According to PET-OMat-S (machine-learned potential), LaAuTe in P4/nmm, #129 has an atomic volume of 29.4 Å³/atom. At the TPSSh level, RbLiCdS2 in P3m1 shows an atomic volume of 24.9 Å³/atom. According to DFT-PBEsol, B2PSb in Pmc2_1, #26 has an atomic volume of 14.4 Å³/atom. According to r2SCAN+SOC, In3Ga2B2P7 in R3m, #160 has an atomic volume of 20.1 Å³/atom. At the DFT-r2SCAN level, Y6Pd2LiAg3 in I4mm shows an atomic volume of 23.1 Å³/atom. At the MACE-MPA-0 (machine-learned potential) level, V10CrMo in C2/m shows an atomic volume of 13.4 Å³/atom. According to DFT-r2SCAN, Sc3PtGa3Si2 in P-62m, #189 has an atomic volume of 16.9 Å³/atom. According to DFT-HSE06, ZrRu4Zn2Ge in P4/mmm has an atomic volume of 14.2 Å³/atom. According to DFT (LDA), AsSeCl in P3m1 (+3% biaxial strain in the (0001) plane) has an atomic volume of 23.3 Å³/atom. According to PET-OMat-S (machine-learned potential), CsCdCl2Br in P4/mmm, #123 has an atomic volume of 32.1 Å³/atom. According to DFT-r2SCAN, MgCd4O5 in I-4, #82 (uniaxial [001] strain of -1.5%) has an atomic volume of 15.2 Å³/atom. At the PET-OMat-S (machine-learned potential) level, Y3PdGa2 in P4/mmm shows an atomic volume of 22.6 Å³/atom. According to rev-vdW-DF2, In4AsPBi2 in I-4, #82 has an atomic volume of 32.9 Å³/atom. At the DFT-PBEsol level, Y2Ag2ZnHgGa4 in C222 shows an atomic volume of 19.0 Å³/atom. According to DFT-r2SCAN, LaCuIn3 in I4mm, #107 has an atomic volume of 23.9 Å³/atom. According to MEAM (force field), Ag in Fm-3m has an atomic volume of 16.9 Å³/atom. Experiment gives it a volume of 17.05 Å³/atom (293 K, diffraction).